L12 YbAl3: calculated and measured properties

Transverse speed of sound: calculated: r²SCAN 3.55 km/s | measured: 3.67 km/s (polycrystal, 295 K, resonant ultrasound spectroscopy)
Lattice constant a: calculated: r²SCAN 4.197 Å | measured: 4.203 Å; 4.2 Å (AuCu3 type); 4.204 Å (powder)